Computed values

According to PBE, orthorhombic Si1 Zr1 (Pnma, #62) has a V/N of 17.7 Å³/atom. As measured, Si1 Zr1 (Cmcm) has a volume of 17.49 Å³/atom (diffraction).

At the r2SCAN+U level, CaCrRhO4 (P21/m) shows a magnetic moment per atom of 0.00 μ_B/atom.

According to HSE06, Ca2TiO4 (I4/mmm) has a calculated minimum vertical gap between the valence and conduction bands of 3.76 eV.

At the r2SCAN level, Be2BPN4 (I-42m) shows a magnetic moment per atom of 0.00 μ_B/atom.

At the r2SCAN level, double perovskite Sr₂AlTaO₆ (Fm-3m, #225) shows a V/N of 11.8 Å³/atom.

At the r2SCAN level, hexagonal As2 Eu1 Mg1 (P6₃/mmc, #194) shows a V/N of 24.0 Å³/atom.

At the r2SCAN level, monoclinic Ga1 H1 O2 (Cm, #8) shows a V/N of 8.3 Å³/atom. Measurements on Ga1 H1 O2 (Pnma) find a volume of 8.19 Å³/atom (diffraction).

According to r2SCAN, Th2ReC3 (Immm) has a V/N of 16.1 Å³/atom.

At the HSE06 level, rhombohedral Al1 Sc1 Se3 (R3c, #161) shows a calculated band gap of 2.22 eV.

According to r2SCAN, CeRuCu (P4/nmm) has a magnetic moment per atom of 0.00 μ_B/atom.

According to r2SCAN, siderite (FeCO₃) has a theoretical density of 3.98 g/cm3, an E_compound − E_competing phases of 23 meV atom⁻¹ and a cohesion energy of 5.60 eV per atom. Experiment gives it a density of 3.85 g/cm³ (siderite, specific gravity).

At the r2SCAN+U level, monoclinic Ba3 Co1 O4 (C2/c, #15) shows a largest local moment of 2.32 Bohr magnetons, a magnetisation μ0M of 0.23 T and an energy gain of the FM state over the most stable alternative spin configuration of 1 meV per magnetic atom.

According to HSE06, tetragonal Cs2 Cu1 Sb2 Y1 (P-4m2, #115) has a calculated minimum vertical gap between the valence and conduction bands of 1.66 eV.

According to PBE, BeSiO3 (R-3c) has a V/N of 7.5 Å³/atom.

At the r2SCAN+rVV10 level, TlAuBr4 (P21/c) shows a magnetic moment per atom of 0.00 μ_B/atom.

At the r2SCAN+U level, Sr2VMoO6 (P21/c) shows a formation enthalpy of -2.80 eV per atom.

According to r2SCAN, WFe₂ Laves phase (no spin) has a modulus of elasticity in shear of 148 GPa and a Young's modulus E of 386 GPa.

According to r2SCAN, T2-MgAl₂C₂ (P-3m1, #164) has a theoretical density of 2.98 g/cm3, an E_compound − E_competing phases of -35 meV atom⁻¹ and a cohesion energy of 5.01 eV per atom.

According to r2SCAN, orthorhombic Cu1 Mn1 O4 (Cmcm, #63) has a theoretical density of 4.43 g/cm3, an E_compound − E_competing phases of 111 meV atom⁻¹, a cohesion energy of 4.24 eV per atom and an electronic density of states at the Fermi level N(EF) of 0.15 per eV per atom.

According to r2SCAN, stannite-type CuZn₂InSe₄ has a formation enthalpy of -0.70 eV per atom.

According to r2SCAN+U, tetragonal Cr3 Na2 O8 Si2 (P4, #75) (remark: the magnetic order is undecided) has a magnetic moment per atom of 0.27 μ_B/atom.

According to r2SCAN+rVV10, orthorhombic K2 Pt1 Te1 (Cmcm, #63) has a calculated minimum vertical gap between the valence and conduction bands of 0.36 eV.

At the r2SCAN+U+rVV10 level, rhombohedral Br6 Mn1 Zr1 (R3, #146) (remark: the magnetic order is undecided) shows a magnetic moment per atom of 0.62 μ_B/atom.

According to r2SCAN+rVV10, Si2O3ClF (R3m) has a formation enthalpy of -2.80 eV per atom.

According to HSE06, half-Heusler TaFeSb has a calculated minimum vertical gap between the valence and conduction bands of 2.42 eV.

At the r2SCAN+rVV10 level, trigonal Hf1 Se1 Te1 (P3m1, #156) shows a theoretical density of 7.60 g/cm3, an E_compound − E_competing phases of 8 meV atom⁻¹ and a cohesion energy of 5.22 eV per atom.

At the HSE06 level, hexagonal Ag1 S2 Ta1 (P6₃/mmc, #194) shows a calculated band gap of 0.09 eV.

According to r2SCAN, hexagonal Co1 Fe1 Gd2 I1 (P6₃/mmc, #194) has a bulk modulus of 50 GPa.

According to r2SCAN, orthorhombic Ni2 Pt3 Th1 (Imm2, #44) has a magnetic moment per atom of 0.00 μ_B/atom.

At the r2SCAN level, tetragonal Mn2 O11 Sr7 (I4/mmm, #139) shows a theoretical density of 5.26 g/cm3, an E_compound − E_competing phases of 28 meV atom⁻¹ and a cohesion energy of 5.32 eV per atom.

At the r2SCAN+rVV10 level, monoclinic Cl4 O3 Ta2 (C2/m, #12) shows an inter-chain binding energy per unit length of 203 meV/Å.

According to r2SCAN, rhombohedral Na4 P2 Sr1 (R-3m, #166) has a theoretical density of 2.41 g/cm3, an E_compound − E_competing phases of 41 meV atom⁻¹ and a cohesion energy of 2.49 eV per atom.